SevenNet-l3i5 (machine-learned potential) run on γ-magnesium hydride, (001) plane strained biaxially by +1% finished: strain energy E_s = 0.529 meV per atom, avg. in-plane stress (+ = tension) = 0.835 GPa
CHGNet 0.3.0 (machine-learned potential) run on Co3TeO6 (R-3) (remark: doubtful: it relaxed to a cell whose proportions differ from the given one's by over 8%) finished: bulk modulus B_0 = 73 GPa
PET-OMAD-S (machine-learned potential) run on fluorite-type cobalt disilicide (Fm3̄m, cubic), +0.5% axial strain in the [111] direction finished: cell volume per atom = 12.5 A^3/atom [experiment: unstrained CoSi2 (Fm-3m): volume 12.87 Å³/atom (diffraction)]
HSE06@PBE run on ordered Mg₀.₇₅Cd₀.₂₅O (Cm, monoclinic), at p = 6 GPa finished: calculated minimum vertical band gap = 3.088 eV